Computed values

formula	symmetry	method	cell volume per atom [A^3/atom]	measured
Co₇H	R3̄	r²SCAN	9.8	-
cesium hexafluororhenate(IV)	P3̄m1	r2SCAN+rVV10	18.2	-
TbCuZn	Imm2	r²SCAN	18.6	-
Na₃TlF₆	C2/m	r²SCAN	15.5	-
RbGdTeS	Pmmn	HSE06	34.3	-
CsLaSe₂	R3̄m	HSE06	36.4	-
VWMn₂	Fm3̄m	PBE	12.7	-
AgMoF8	P42/m	r2SCAN+U	14.2	-
Li2AgAl	F-43m	r²SCAN	15.4	volume 16.00 Å³/atom (diffraction)
BaPb(CO₃)₂	Pm	r2SCAN+rVV10	13.6	-
TiRu2Be	Fm-3m	r²SCAN	12.7	-
Zr2Os2Rh3B4	Fmmm	r²SCAN	13.0	-
Li₂Y₃CuGe₃	R3m	r²SCAN	20.0	-
NaCoTiO₄	P2₁/m	r²SCAN	11.3	-
PtIn₆Ge₂O₉	Fm3̄m	r²SCAN	14.3	volume 14.14 Å³/atom (293 K, diffraction)
BaS3	P21212	r2SCAN+rVV10	26.5	volume 24.16 Å³/atom (diffraction)